Crystal, Symmetry, System, Functional, Remark, Result, expt.
ZnPb, "Pmma, #51", -, GGA-PBE, -, volume 25 Å³/atom, -
HfVN2, "P4/mmm, #123", "AFM, alternating (100) planes", GGA-PBEsol, -, magnetic moment 0.0 μB/atom, -
zinc blende aluminum arsenide, -, -, GGA-PBE, -, volume 24 Å³/atom, volume = 22.67 Å³/atom (diffraction)
disodium oxide, "Fm-3m, #225", +1.2% strain applied along the [111] axis, GGA-PBE, -, volume 15 Å³/atom, unstrained Na2O (Fm-3m): volume = 14.25 Å³/atom (diffraction)
CoNiTe2, R-3m, -, GGA-PBEsol, -, volume 17 Å³/atom, -
TaCrCN, "P3m1, #156", -, SevenNet-0 (machine-learned potential), -, volume 10 Å³/atom, -
CSi2O6, "C222, #21", -, GGA-PBE, -, calculated band gap 5.9 eV, -
W3MoTeSe7, Pm, -3% biaxial strain in the (001) plane, GFN1-xTB (tight binding), doubtful: it relaxed to a cell whose proportions differ from the given one's by over 8%, volume 19 Å³/atom, -
rock salt titanium mononitride, "Fm-3m, #225", -, GGA-PBEsol, -, volume 9 Å³/atom, volume = 9.49 Å³/atom (diffraction)
IGZO, "R3m, #160", -, TPSS, doubtful: it includes the strain energy of another functional's geometry, formation energy -1.7 eV/atom, -
Ta2MoC3, "C2/m, #12", "[001] axis strained by +1.5%, remaining dimensions unchanged", r2SCAN meta-GGA, -, mean distance to the nearest neighbour 2.198 Å; shortest distance from Ta to its first shell of neighbours 2.182 Å; longest distance from Ta to its first shell of neighbours 2.268 Å, -
HfWO5, "Pmn21, #31", -, HSE06@PBE, -, calculated smallest direct gap 2.504 eV, -
Mn2Fe2Co, "Cm, #8", -, GGA-PBEsol, doubtful, magnetic moment 0.3 μB/atom, -
Sc2Ge2Te5, "P-3m1, #164", -, r2SCAN+rVV10, doubtful, electron effective mass 0.49 m_e, -
palladium ditelluride, "Pa-3, #205", -, r2SCAN meta-GGA, -, volume 25 Å³/atom, "PdTe2 (P-3m1): volume = 23.90 Å³/atom (113 K, diffraction)"
Ga3BIn, "Pm-3m, #221", -, r2SCAN meta-GGA, -, bulk modulus 62 GPa, -
Sn4SeTe3, "P4/mmm, #123", -, GGA-PBEsol, -, formation energy -0.3 eV/atom, -
SrTaSbO6, "F-43m, #216", -, SevenNet-0+D3(BJ) (machine-learned potential), without LO-TO splitting, highest zone-center phonon 911 cm-1, -
YInN2, "P-3m1, #164", at 8 GPa, GGA-PBEsol, -, lattice constant a 3.334 Å; lattice constant c 16.05 Å; density 7.472 g/cm³; mean distance to the nearest neighbour 2.339 Å; shortest distance from In to its first shell of neighbours 2.323 Å; longest distance from In to its first shell of neighbours 2.325 Å, -
lithium aluminum selenide, "R-3m, #166", -, DFT-LDA, -, lowest optical phonon at the zone centre (negative if imaginary) 111.2 cm⁻¹, -
LiMg, "P-6m2, #187", biaxially strained by +0.75% in the (10-10) plane, MEAM (force field), -, "energy relative to the unstrained cell 0.147 meV/atom; mean in-plane stress, positive in tension 0.167 GPa", -
TaVNb2O10, "Cm, #8", -, GGA-PBEsol, doubtful, electron effective mass 0.59 m_e, -
Fe2Co3Ag3, "P4mm, #99", +0.75% strain applied along the [001] axis, DFT-LDA, doubtful, spin polarisation near the Fermi level -56.03 %, -
tetragonal PbTiO3, P4mm, +1.6% uniaxial strain along [001], revPBE, -, volume 15 Å³/atom, unstrained PbTiO3 (P4mm): volume = 12.63 Å³/atom (diffraction)
K3ClI2, "P-3m1, #164", -, r2SCAN meta-GGA, -, volume 40 Å³/atom, -
Al2AsSb, "R3m, #160", -, PBEsol+D3, -, electron effective mass 0.10 m_e, -
NaCl-type gallium(III) arsenide, -, -, GFN1-xTB (tight binding), -, bulk modulus 68 GPa, GaAs (phase not stated): bulk modulus = 78.4 GPa (77.4 K)
GeSb2Se4, "R3m, #160", -, DFT-LDA, without LO-TO splitting, highest zone-center phonon 214 cm-1, -
TaNb3N4, "C2, #5", -, MACE-MPA-0 (machine-learned potential), -, bulk modulus 352 GPa, -
Co3NiSi8, "Cmmm, #65", biaxially strained by +2% in the (010) plane, PET-OMAD-S (machine-learned potential), -, "energy relative to the unstrained cell 7.753 meV/atom; mean in-plane stress, positive in tension 4.870 GPa", -
Mg2SiO4, Fd-3m, +1.8% shear strain between [001] and [110], MACE-MPA-0 (machine-learned potential), -, energy relative to the unstrained cell 1.197 meV/atom; shear stress 2.181 GPa, -
Ni3Cu3Sn2, "Pm, #6", +0.75% strain applied along the [001] axis, MACE-MPA-0 (machine-learned potential), -, volume 14 Å³/atom, -